DFT results

We ran HSE06 on AgInGeSe4 [I-4, no. 82] and found that its ΔEf is -0.46 eV per atom.
We ran MS-PBEl on hafnium disulphide (HfS2) [P6_3/mmc, no. 194] (on the lattice of TiS2) and found that its lowest photon energy hν with α ≥ 10 μm⁻¹ is 1.324 eV, its optical reflectivity at a wavelength of 589 nm is 29.62 %, its refractive index n (λ = 589 nm) is 2.222, its extinction coefficient κ (λ = 589 nm) is 1.499, its refractive index n (λ = 193 nm) is 2.699 and its extinction coefficient κ (λ = 193 nm) is 1.621. Measurements on unstrained HfS2 (P-3m1) find a refractive index of 2.49.
When Mg2HfBiO6 [R3] is calculated with rSCAN, the mean density of states in a window of roughly ±0.2 eV centred on EF is 0.485 states/eV per atom.
We ran HSE06 on CsAuMnTe2 [Cmme] (spins up-up-down) (remark: doubtful: the k-mesh, or the interpolation on it, may be too coarse) and found that its energy relative to the ferromagnetically initialized state is -95.67 meV per Mn atom.
We ran HSE06 on PtNiCu2Al6 [P3m1, no. 156] and found that its mean density of states in a window of roughly ±0.2 eV centred on EF is 0.155 states/eV per atom.
We ran PET-MAD-S 1.6 (machine-learned potential) on Ge5STe4 [C2/m] and found that its Hill shear modulus is 36.47 GPa, its E_Hill is 88.94 GPa, its Poisson's ratio νH in the Hill approximation is 0.219, its speed of sound (longitudinal, polycrystalline) is 4.130 km/s, its polycrystalline transverse sound velocity is 2.476 km/s and its θD^el is 277.9 K.
We ran MS-PBEl on CaIr2Pb7 [I4/mmm, no. 139] (on the lattice of CaIr2In7) and found that its mean density of states in a window of roughly ±0.2 eV centred on EF is 0.411 states/eV per atom.
We ran HSE06 on niobium(V) oxide (Nb2O5) [Pnma, no. 62] and found that its theoretical band gap is 4.32 eV. In the lab, Nb2O5 (amorphous) shows a band gap of 3.4 eV.
We ran HSE06 on WPtGe [Pnma] and found that its mean density of states in a window of roughly ±0.4 eV centred on EF is 0.405 states/eV per atom.
When Ni2Pt2Al5Si3 [Fmm2, no. 42] is calculated with LDA (remark: doubtful: it includes the strain energy of another functional's geometry), the ΔEf is -0.67 eV per atom.
We ran TPSS on Bi2Ta2O7 [Fd-3m, no. 227] and found that its mean density of states in a window of roughly ±0.4 eV centred on EF is 0.527 states/eV per atom.
We ran HISS on Mg4NiRhCo2Sb4 [I222] and found that its theoretical band gap is 0.00 eV.
When CsMnO2 [Fd-3m] is calculated with MACE-MPA-0 (machine-learned potential), the atomic volume is 21.2 A^3/atom.
We ran mBEEF on SrMgSn2Se4 [Imma] (Imma order with 62% unlike pairs) (remark: doubtful: it includes the strain energy of another functional's geometry) and found that its energy difference ΔE with respect to the P2/m ordered configuration is -28.59 meV atom⁻¹.
When ZrNb3O6 [R-3, no. 148] is calculated with MACE-MPA-0 (machine-learned potential), the incompressibility is 125 GPa.
When CO2 [Pbcn] is calculated with r2SCAN+D3(BJ), the conduction-band effective mass is 0.71 m₀.
When MnCoGe [I4mm] is calculated with AM05, the net spin moment is 0.95 μ_B/atom. In experiments on MnCoGe (TiNiSi type, Pnma), the saturation moment per atom is 1.38 μB.
When TiCu6Al5 [Cmmm, no. 65] is calculated with PBEsol, the lowest Γ-point phonon frequency excluding acoustic modes (imaginary reported as negative) is 33.78 cm^-1.
When Rh2HgGa [P4_2/mmc, no. 131] is calculated with SevenNet-0 (machine-learned potential), the lowest Γ-point phonon frequency excluding acoustic modes (imaginary reported as negative) is 26.90 cm^-1.
We ran r2SCAN on Heusler TiCo2Al and found that its θD^el is 601.9 K.
When CuScOTe [P4/nmm, no. 129] is calculated with MACE-MPA-0 (machine-learned potential), the lowest Γ-point phonon frequency excluding acoustic modes (imaginary reported as negative) is 40.47 cm^-1.
We ran r2SCAN on BaSr5Au4Zn4As8 [C2/m, no. 12] and found that its a is 32.68 Å, its b-axis length is 4.425 Å, its lattice constant c is 7.644 Å, its density ρ is 6.872 g/cm^3, its average nearest-neighbor distance is 2.738 Å and its β (conventional cell) is 103.5 deg.
We ran LDA on H5NCl2 [Imm2, no. 44] (+1.8% shear strain between [010] and [001]) (remark: doubtful) and found that its harmonic mean of the directional hole effective masses is 2.019 m₀.
We ran WC on W3Cr2 [P4/mmm, no. 123] (remark: doubtful: it includes the strain energy of another functional's geometry) and found that its ΔEf is 0.05 eV per atom.
When Mn3Pd5 [P4/mmm] (spins ferromagnetic) is calculated with r2SCAN, the a is 2.962 Å, the lattice constant c is 13.73 Å, the density ρ is 9.609 g/cm^3 and the average nearest-neighbor distance is 2.657 Å.
When HfPdPb [F-43m] is calculated with GLLB-SC, the theoretical band gap is 0.23 eV.
We ran EAM (force field) on W3Ta2TiAl2 [Pm] and found that its atomic volume is 17.5 A^3/atom.
We ran HSE06 on monoclinic gallium sesquisulfide and found that its theoretical minimum vertical band gap is 3.008 eV and its harmonic mean of the directional hole effective masses is 1.023 m₀. Measurements on it find a band gap of 3.05 eV (monoclinic, single crystal, 300 K, thermoreflectance).
We ran PET-OMat-S (machine-learned potential) on BiS2 [C2/m] (at 2 GPa) and found that its atomic volume is 23.4 A^3/atom.
We ran PBEsol on ScO3 [Cmcm, no. 63] and found that its atomic volume is 9.7 A^3/atom.
We ran PET-OMat-S (machine-learned potential) on FeCo15Ni4 [P4/mmm] and found that its C44 is 132.8 GPa, its Poisson's ratio νH in the Hill approximation is 0.284, its speed of sound (longitudinal, polycrystalline) is 5.790 km/s, its polycrystalline transverse sound velocity is 3.181 km/s and its θD^el is 476.4 K.
We ran PBEsol on SrPbTeO6 [P312, no. 149] and found that its theoretical band gap is 1.77 eV.